Relaxed structures from a DFT study of In2O3 (Ia-3) with Pb on 1.56% of the In sites (4.8×10²⁰ cm⁻³); periodic array of neutral dopants, site beside 6 O, at the undoped r2SCAN lattice

They can include metastable forms, forms that only their symmetry keeps from distorting, and reference structures, such as a clean host or a free molecule. Many lattices were held, and may come from another functional.

A doped cell at another concentration (31 In, 48 O and 1 Pb atoms, net moment 0.2 μB), relaxed in r2SCAN on the undoped crystal's lattice:
80
Lattice="10.1568 0 0 0 10.1568 0 0 0 10.1568" pbc="T T T"
In 0.005 0.004 0.004
In 5.081 0.005 0.005
In 7.615 2.187 0.013
In 2.542 2.883 0.003
In 0.023 5.095 0.02
In 5.051 5.085 0.027
In 7.605 7.305 0.038
In 2.541 7.97 0.006
O 3.658 1.343 0.971
O 6.502 3.743 0.962
O 1.434 6.428 0.98
O 8.739 8.828 0.981
O 9.192 1.426 1.341
O 0.978 3.658 1.345
O 4.113 8.736 1.343
O 6.423 0.97 1.429
O 3.735 4.105 1.435
O 8.817 6.057 1.429
O 6.046 6.505 1.356
O 1.344 9.192 1.427
In 5.08 2.536 2.193
In 0.007 7.625 2.205
In 2.886 0.002 2.541
In 7.966 0.003 2.541
In 2.199 5.08 2.541
In 7.279 5.08 2.541
In 0.006 2.537 2.877
In 5.079 7.623 2.888
O 3.735 6.054 3.648
O 1.344 0.97 3.654
O 4.114 1.423 3.738
O 6.046 3.654 3.726
O 8.817 4.104 3.655
O 0.979 6.504 3.738
O 9.194 8.737 3.74
O 6.422 9.191 3.651
O 8.739 1.334 4.101
O 1.433 3.733 4.102
O 6.503 6.416 4.121
O 3.657 8.816 4.11
In 7.605 2.855 5.045
In 0.005 0.003 5.078
In 2.541 2.191 5.074
In 0.024 5.067 5.062
In 5.051 5.074 5.054
In 2.542 7.278 5.08
In 7.616 7.975 5.067
In 5.08 10.155 5.077
O 6.501 1.336 6.048
O 3.642 3.734 6.05
O 8.777 6.441 6.008
O 1.436 8.823 6.046
O 0.978 1.42 6.42
O 9.204 3.604 6.389
O 4.11 6.5 6.42
O 6.052 8.733 6.421
O 3.738 0.962 6.499
O 6.378 4.078 6.464
O 1.339 6.047 6.505
O 8.819 9.19 6.501
In 5.054 2.518 7.282
In 0.023 7.64 7.27
In 2.201 0.004 7.619
In 7.281 0.002 7.619
In 2.882 5.08 7.62
Pb 7.947 5.082 7.618
In 0.023 2.524 7.968
In 5.055 7.642 7.957
O 8.819 0.975 8.736
O 1.339 4.116 8.735
O 3.739 9.2 8.738
O 6.051 1.427 8.818
O 4.109 3.659 8.82
O 6.379 6.082 8.775
O 9.203 6.559 8.848
O 0.979 8.744 8.818
O 1.434 1.341 9.192
O 8.775 3.722 9.229
O 3.643 6.426 9.189
O 6.501 8.824 9.19

A doped cell (63 In, 96 O and 1 Pb atoms), relaxed in r2SCAN on the undoped crystal's lattice:
160
Lattice="0 10.1568 10.1568 10.1568 0 10.1568 10.1568 10.1568 0" pbc="T T T"
In 5.079 5.08 0.001
In 10.158 10.154 0.003
O 8.732 8.817 0.969
O 6.049 6.504 1.344
O 3.738 4.11 1.426
In 7.277 5.082 2.537
In 7.964 10.157 2.539
In 5.079 7.622 2.879
In 10.156 12.696 2.885
O 3.733 6.056 3.647
O 4.111 1.424 3.738
O 6.043 3.657 3.735
O 9.188 8.731 3.738
O 6.417 9.192 3.651
O 11.498 11.126 3.652
O 1.425 3.738 4.111
O 6.502 6.418 4.117
O 8.732 11.497 4.109
In 7.604 2.855 5.042
In 5.052 5.081 5.055
In 2.534 7.279 5.078
In 7.608 7.978 5.066
In 10.158 10.16 5.075
In 12.693 12.35 5.074
In 10.156 15.236 5.081
O 6.495 1.346 6.049
O 3.657 3.733 6.048
O 8.751 6.423 6.025
O 11.589 8.819 6.043
O 6.504 11.497 6.048
O 9.191 3.627 6.41
O 4.109 6.5 6.417
O 6.048 8.735 6.419
O 11.125 11.579 6.419
O 9.186 13.811 6.418
O 6.399 4.097 6.484
O 1.342 6.049 6.503
O 11.49 6.044 6.502
O 8.815 9.178 6.499
O 13.889 11.118 6.498
In 5.052 2.515 7.283
In 10.181 7.639 7.264
In 2.879 5.078 7.618
Pb 7.956 5.078 7.618
In 7.277 10.159 7.618
In 12.353 10.159 7.62
In 17.434 10.154 7.617
In 7.959 15.235 7.618
In 10.181 2.518 7.971
In 5.052 7.642 7.952
In 15.236 7.617 7.959
In 10.155 12.697 7.958
O 8.815 0.978 8.736
O 11.49 4.113 8.733
O 3.732 9.195 8.737
O 13.895 9.188 8.731
O 8.817 11.124 8.731
O 11.499 14.264 8.732
O 6.399 6.06 8.751
O 9.191 6.53 8.825
O 0.968 8.735 8.816
O 11.128 8.732 8.819
O 6.048 11.58 8.816
O 16.205 11.579 8.816
O 14.266 13.814 8.818
O 9.186 16.659 8.817
O 8.751 3.733 9.21
O 3.657 6.424 9.187
O 13.809 6.419 9.187
O 6.495 8.811 9.186
O 16.661 8.817 9.187
O 11.581 11.497 9.185
O 8.732 13.894 9.185
In 12.702 2.883 10.159
In 10.18 5.086 10.181
In 7.604 7.302 10.193
In 2.536 7.963 10.161
In 12.701 7.963 10.158
In 5.078 10.161 10.16
In 10.16 10.163 10.158
In 15.234 10.152 10.157
In 17.765 12.336 10.17
In 7.618 12.355 10.156
In 12.691 13.034 10.158
In 10.156 15.235 10.154
In 15.208 15.233 10.181
In 7.618 17.431 10.156
O 11.587 6.424 11.133
O 8.738 8.824 11.133
O 3.655 11.498 11.128
O 13.812 11.497 11.125
O 6.503 13.896 11.128
O 16.659 13.895 11.118
O 11.582 16.575 11.124
O 11.131 3.651 11.501
O 6.043 6.5 11.5
O 4.111 8.733 11.497
O 14.266 8.733 11.498
O 9.188 11.583 11.495
O 19.345 11.583 11.498
O 11.126 13.812 11.496
O 8.814 6.054 11.575
O 11.499 9.19 11.58
O 6.421 11.127 11.581
O 16.574 11.121 11.585
O 13.89 14.258 11.588
O 8.818 16.204 11.583
O 11.498 19.344 11.583
In 5.077 12.695 12.349
In 10.163 7.624 12.361
In 15.236 12.691 12.356
In 10.156 17.774 12.35
In 12.354 5.075 12.701
In 2.883 10.157 12.696
In 7.96 10.157 12.696
In 13.04 10.157 12.696
In 12.354 15.238 12.691
In 17.433 15.231 12.698
In 10.163 12.689 13.031
In 15.234 17.776 13.043
O 6.421 9.187 13.811
O 11.499 11.124 13.812
O 8.814 14.26 13.817
O 18.975 14.266 13.809
O 13.895 16.203 13.809
O 11.126 6.501 13.895
O 9.188 8.731 13.897
O 14.266 11.58 13.894
O 16.206 13.809 13.891
O 11.131 16.662 13.891
O 13.812 8.816 14.267
O 8.738 11.49 14.259
O 11.587 13.889 14.259
O 16.66 16.575 14.264
O 13.811 18.972 14.264
In 7.618 7.958 15.236
In 5.078 10.152 15.232
In 10.16 10.151 15.234
In 15.234 10.161 15.235
In 12.701 12.351 15.234
In 17.775 13.039 15.236
In 10.18 15.227 15.211
In 15.236 15.233 15.234
In 12.702 17.431 15.233
O 11.581 8.816 16.207
O 13.809 13.894 16.205
O 18.889 16.577 16.206
O 11.128 11.581 16.573
O 14.263 16.659 16.576
O 16.205 18.89 16.576
O 8.817 9.19 16.661
O 13.895 11.126 16.661
O 16.575 14.265 16.659
In 10.155 7.617 17.434
In 15.236 12.697 17.433
In 12.353 10.155 17.772
In 13.04 15.235 17.774
O 16.575 16.205 18.89
O 14.263 13.812 18.973
O 11.589 11.494 19.349

A doped cell (63 In, 96 O and 1 Pb atoms), relaxed in r2SCAN on the undoped crystal's lattice:
160
Lattice="0 10.1568 10.1568 10.1568 0 10.1568 10.1568 10.1568 0" pbc="T T T"
Pb 0 0 0
In 5.078 5.078 0
O 8.708 8.81 0.991
O 6.044 6.5 1.341
O 3.741 4.113 1.43
In 7.27 5.076 2.54
In 7.933 10.172 2.572
In 5.072 7.614 2.883
In 10.167 12.711 2.902
O 11.497 11.125 3.646
O 4.113 1.43 3.741
O 6.047 3.656 3.737
O 3.737 6.047 3.656
O 9.179 8.737 3.735
O 6.41 9.184 3.661
O 1.43 3.741 4.113
O 6.501 6.421 4.108
O 8.738 11.504 4.107
In 5.078 0 5.078
In 7.614 2.883 5.072
In 0 5.078 5.078
In 5.079 5.079 5.079
In 10.157 5.078 5.078
In 2.54 7.27 5.076
In 7.613 7.957 5.087
In 5.078 10.157 5.078
In 10.161 10.154 5.081
In 12.697 12.353 5.083
O 6.5 1.341 6.044
O 3.656 3.737 6.047
O 8.734 6.422 6.047
O 11.583 8.815 6.048
O 6.507 11.498 6.045
O 9.184 3.661 6.41
O 4.108 6.501 6.421
O 6.047 8.734 6.422
O 11.128 11.581 6.416
O 9.189 13.81 6.419
O 6.421 4.108 6.501
O 1.341 6.044 6.5
O 11.498 6.045 6.507
O 8.817 9.187 6.502
O 13.895 11.124 6.504
In 5.076 2.54 7.27
In 10.159 7.618 7.278
In 2.883 5.072 7.614
In 7.957 5.087 7.613
In 17.411 10.147 7.602
In 7.278 10.159 7.618
In 12.354 10.156 7.62
In 7.961 15.23 7.616
In 10.172 2.572 7.933
In 5.087 7.613 7.957
In 15.23 7.616 7.961
In 10.158 12.694 7.959
O 8.81 0.991 8.708
O 11.504 4.107 8.738
O 6.422 6.047 8.734
O 3.735 9.179 8.737
O 13.898 9.186 8.733
O 8.816 11.128 8.733
O 11.499 14.265 8.731
O 9.187 6.502 8.817
O 0.991 8.708 8.81
O 11.128 8.733 8.816
O 6.048 11.583 8.815
O 16.207 11.576 8.81
O 14.268 13.806 8.816
O 9.188 16.667 8.816
O 8.737 3.735 9.179
O 3.661 6.41 9.184
O 13.81 6.419 9.189
O 6.502 8.817 9.187
O 16.667 8.816 9.188
O 11.581 11.497 9.186
O 8.733 13.898 9.186
In 17.741 12.381 10.142
In 7.602 17.411 10.147
In 12.711 2.902 10.167
In 5.078 5.078 10.157
In 10.154 5.081 10.161
In 7.618 7.278 10.159
In 2.572 7.933 10.172
In 12.694 7.959 10.158
In 5.081 10.161 10.154
In 10.157 10.157 10.157
In 15.232 10.153 10.159
In 7.62 12.354 10.156
In 12.696 13.036 10.155
In 10.159 15.232 10.153
O 11.581 6.416 11.128
O 8.733 8.816 11.128
O 3.646 11.497 11.125
O 13.812 11.497 11.127
O 6.504 13.895 11.124
O 16.653 13.904 11.129
O 11.577 16.579 11.135
O 11.125 3.646 11.497
O 6.045 6.507 11.498
O 4.107 8.738 11.504
O 14.265 8.731 11.499
O 9.186 11.581 11.497
O 19.322 11.605 11.503
O 11.127 13.812 11.497
O 8.815 6.048 11.583
O 11.497 9.186 11.581
O 6.416 11.128 11.581
O 16.579 11.135 11.577
O 13.892 14.266 11.579
O 8.81 16.207 11.576
O 11.503 19.322 11.605
In 10.156 7.62 12.354
In 5.083 12.697 12.353
In 15.227 12.701 12.356
In 10.142 17.741 12.381
In 12.353 5.083 12.697
In 2.902 10.167 12.711
In 7.959 10.158 12.694
In 13.036 10.155 12.696
In 12.356 15.227 12.701
In 17.43 15.241 12.699
In 10.155 12.696 13.036
In 15.237 17.773 13.043
O 6.419 9.189 13.81
O 11.497 11.127 13.812
O 8.816 14.268 13.806
O 18.972 14.269 13.813
O 13.893 16.205 13.812
O 11.124 6.504 13.895
O 9.186 8.733 13.898
O 14.266 11.579 13.892
O 16.205 13.812 13.893
O 11.129 16.653 13.904
O 13.806 8.816 14.268
O 8.731 11.499 14.265
O 11.579 13.892 14.266
O 16.658 16.576 14.267
O 13.813 18.972 14.269
In 7.616 7.961 15.23
In 10.153 10.159 15.232
In 12.701 12.356 15.227
In 17.773 13.043 15.237
In 15.234 15.234 15.234
In 12.699 17.43 15.241
O 11.576 8.81 16.207
O 13.812 13.893 16.205
O 18.883 16.573 16.201
O 11.135 11.577 16.579
O 14.267 16.658 16.576
O 16.201 18.883 16.573
O 8.816 9.188 16.667
O 13.904 11.129 16.653
O 16.576 14.267 16.658
In 10.147 7.602 17.411
In 15.241 12.699 17.43
In 12.381 10.142 17.741
In 13.043 15.237 17.773
O 16.573 16.201 18.883
O 14.269 13.813 18.972
O 11.605 11.503 19.322
